DFT results

Within r2SCAN+D4, α-titanium is found to have an effective isotropic shear modulus μ of 53.8 GPa, an orientation-averaged Young's modulus of 140 GPa, a polycrystalline Poisson's ratio ν of 0.303, an elastic stiffness coefficient c11 of 191 GPa, an elastic stiffness coefficient c12 of 88.1 GPa and an elastic stiffness coefficient c13 of 77.0 GPa. As measured, it has a shear modulus of 42 GPa (293 K), a Young's modulus of 107 GPa (>99% pure), a Poisson's ratio of 0.31 (polycrystal, 298 K, typical value, isotropic), a C11 of 162 GPa (hcp, single crystal), a C12 of 90 GPa (single crystal) and a C13 of 69 GPa (hcp). C49 zirconium disilicide was studied in PBE0 (remark: perhaps far from converged in the k-mesh), where its effective isotropic shear modulus μ equals 108 GPa, its orientation-averaged Young's modulus equals 258 GPa, its polycrystalline Poisson's ratio ν equals 0.191, its elastic stiffness coefficient c11 equals 256 GPa, its elastic stiffness coefficient c12 equals 83.9 GPa and its elastic stiffness coefficient c13 equals 97.7 GPa. Experiment gives it a Young's modulus of 262.82 GPa (293 K) and a Poisson's ratio of 0.22. lithium azide (LiN3) (space group C2/m) was studied in vdW-DF3-opt2, where its effective isotropic shear modulus μ equals 17.6 GPa, its orientation-averaged Young's modulus equals 46.1 GPa, its polycrystalline Poisson's ratio ν equals 0.309, its elastic stiffness coefficient c11 equals 73.8 GPa, its elastic stiffness coefficient c12 equals 21.3 GPa and its elastic stiffness coefficient c13 equals 16.6 GPa. lanthanum zirconium oxide pyrochlore was studied in HSE06, where its effective isotropic shear modulus μ equals 91.9 GPa, its orientation-averaged Young's modulus equals 234 GPa, its polycrystalline Poisson's ratio ν equals 0.273, its elastic stiffness coefficient c11 equals 288 GPa, its elastic stiffness coefficient c12 equals 113 GPa and its elastic stiffness coefficient c13 equals 113 GPa. Experimentally, La2Zr2O7 (Fd-3m) has a shear modulus of 94.2 GPa (pyrochlore, ceramic, 298 K, fully dense value, ultrasonic pulse-echo), a Young's modulus of 238.8 GPa (pyrochlore, ceramic, 298 K, fully dense value, ultrasonic pulse-echo) and a Poisson's ratio of 0.268 (pyrochlore, 298 K, ultrasonic pulse-echo). Within vdW-DF3-opt2, BeAlSiO4(OH) (space group P21/c) is found to have an effective isotropic shear modulus μ of 93.7 GPa, an orientation-averaged Young's modulus of 232 GPa, a polycrystalline Poisson's ratio ν of 0.238, an elastic stiffness coefficient c11 of 277 GPa, an elastic stiffness coefficient c12 of 83.5 GPa and an elastic stiffness coefficient c13 of 98.9 GPa. Within LAK, tetragonal TlInSe2 (space group I4/mcm) is found to have an effective isotropic shear modulus μ of 10.6 GPa, an orientation-averaged Young's modulus of 27.7 GPa, a polycrystalline Poisson's ratio ν of 0.309, an elastic stiffness coefficient c11 of 34.6 GPa, an elastic stiffness coefficient c12 of 15.8 GPa and an elastic stiffness coefficient c13 of 13.0 GPa. Experiment gives it a C11 of 42.11 GPa (single crystal, ultrasonic pulse-echo overlap), a C12 of 12.59 GPa (single crystal, ultrasonic pulse-echo overlap) and a C13 of 8.93 GPa (single crystal, ultrasonic pulse-echo overlap). zircon-type gadolinium orthovanadate was studied in BLYP, where its effective isotropic shear modulus μ equals 44.5 GPa, its orientation-averaged Young's modulus equals 118 GPa, its polycrystalline Poisson's ratio ν equals 0.326, its elastic stiffness coefficient c11 equals 199 GPa, its elastic stiffness coefficient c12 equals 36.9 GPa and its elastic stiffness coefficient c13 equals 75.0 GPa. ammonium chloride (NH4Cl) (space group P-43m) was studied in PBE, where its effective isotropic shear modulus μ equals 11.4 GPa, its orientation-averaged Young's modulus equals 29.1 GPa, its polycrystalline Poisson's ratio ν equals 0.280, its elastic stiffness coefficient c11 equals 42.8 GPa, its elastic stiffness coefficient c12 equals 11.8 GPa and its elastic stiffness coefficient c13 equals 11.8 GPa. Bi2Ge3O9 (space group P63/m) was studied in vdW-DF-cx, where its effective isotropic shear modulus μ equals 31.8 GPa, its orientation-averaged Young's modulus equals 79.1 GPa, its polycrystalline Poisson's ratio ν equals 0.245, its elastic stiffness coefficient c11 equals 107 GPa, its elastic stiffness coefficient c12 equals 20.5 GPa and its elastic stiffness coefficient c13 equals 32.7 GPa. altaite (lead monotelluride) was studied in rev-vdW-DF2, where its effective isotropic shear modulus μ equals 25.5 GPa, its orientation-averaged Young's modulus equals 63.5 GPa, its polycrystalline Poisson's ratio ν equals 0.244, its elastic stiffness coefficient c11 equals 117 GPa, its elastic stiffness coefficient c12 equals 3.4 GPa and its elastic stiffness coefficient c13 equals 3.4 GPa. In experiments on PbTe (Fm-3m), the shear modulus is 21.1 GPa (rock salt, ultrasonic sound velocity), the Young's modulus is 56 GPa (cubic, 293 K, polycrystal average from single-crystal data), the Poisson's ratio is 0.26, the C11 is 107.95 GPa (single crystal, 303.2 K) and the C12 is 7 GPa (single crystal, 300 K). Within PBE+D3, bismuth copper selenium oxide (BiCuOSe) (space group P4/nmm) is found to have an effective isotropic shear modulus μ of 36.3 GPa, an orientation-averaged Young's modulus of 95.6 GPa, a polycrystalline Poisson's ratio ν of 0.316, an elastic stiffness coefficient c11 of 152 GPa, an elastic stiffness coefficient c12 of 68.9 GPa and an elastic stiffness coefficient c13 of 64.4 GPa. Experiment gives it a Young's modulus of 78.8 GPa (polycrystal, 298 K, ultrasonic pulse echo) and a Poisson's ratio of 0.25 (298 K). Within rVV10, lithium fluoride (LiF) is found to have an effective isotropic shear modulus μ of 51.4 GPa, an orientation-averaged Young's modulus of 125 GPa, a polycrystalline Poisson's ratio ν of 0.217, an elastic stiffness coefficient c11 of 126 GPa, an elastic stiffness coefficient c12 of 47.8 GPa and an elastic stiffness coefficient c13 of 47.8 GPa. When it is measured, the shear modulus is 49.1 GPa (298 K, ultrasonic pulse superposition), the Young's modulus is 91 GPa, the Poisson's ratio is 0.225, the C11 is 111 GPa (rock-salt, single crystal, 293 K) and the C12 is 42 GPa (rock-salt, single crystal, 293 K). Within PBEsol, rock-salt RbI (space group Fm-3m) is found to have an effective isotropic shear modulus μ of 5.30 GPa, an orientation-averaged Young's modulus of 13.7 GPa, a polycrystalline Poisson's ratio ν of 0.294, an elastic stiffness coefficient c11 of 27.4 GPa, an elastic stiffness coefficient c12 of 2.9 GPa and an elastic stiffness coefficient c13 of 2.9 GPa. When it is measured, the shear modulus is 5 GPa, the Young's modulus is 13.04 GPa (NaCl structure, polycrystal, 298 K, Voigt-Reuss-Hill average of single-crystal constants, from single-crystal elastic constants), the Poisson's ratio is 0.304 (rock salt, 295 K, Hill average of measured single-crystal constants, ultrasonic pulse), the C11 is 25.6 GPa (rock-salt, single crystal, 300 K) and the C12 is 3.82 GPa (cubic, single crystal, 300 K). YGG garnet was studied in r2SCAN+D4, where its effective isotropic shear modulus μ equals 91.1 GPa, its orientation-averaged Young's modulus equals 234 GPa, its polycrystalline Poisson's ratio ν equals 0.282, its elastic stiffness coefficient c11 equals 294 GPa, its elastic stiffness coefficient c12 equals 122 GPa and its elastic stiffness coefficient c13 equals 122 GPa. Experiment gives it a shear modulus of 92 GPa (garnet, single crystal, average from measured elastic constants, Brillouin scattering), a Young's modulus of 235 GPa (garnet, single crystal, average from measured elastic constants, Brillouin scattering), a Poisson's ratio of 0.28 (garnet, single crystal, average from measured elastic constants, Brillouin scattering), a C11 of 290 GPa (garnet) and a C12 of 117.3 GPa (ultrasonic velocities). Within r2SCAN+U, layered lithium cobalt dioxide is found to have an effective isotropic shear modulus μ of 105 GPa, an orientation-averaged Young's modulus of 260 GPa, a polycrystalline Poisson's ratio ν of 0.236, an elastic stiffness coefficient c11 of 406 GPa, an elastic stiffness coefficient c12 of 105 GPa and an elastic stiffness coefficient c13 of 65.4 GPa. Experiment gives it a shear modulus of 80 GPa (pulse-echo ultrasound), a Young's modulus of 191 GPa (nanoindentation) and a Poisson's ratio of 0.24 (pulse-echo ultrasound). scheelite-type calcium molybdenum oxide was studied in optB88-vdW, where its effective isotropic shear modulus μ equals 39.2 GPa, its orientation-averaged Young's modulus equals 102 GPa, its polycrystalline Poisson's ratio ν equals 0.296, its elastic stiffness coefficient c11 equals 147 GPa, its elastic stiffness coefficient c12 equals 63.6 GPa and its elastic stiffness coefficient c13 equals 50.2 GPa. As measured, it has a shear modulus of 40 GPa, a Young's modulus of 103 GPa, a Poisson's ratio of 0.29, a C11 of 144 GPa (single crystal, 293 K), a C12 of 66.4 GPa (tetragonal, single crystal, 298 K) and a C13 of 46.6 GPa (tetragonal, single crystal, 298 K).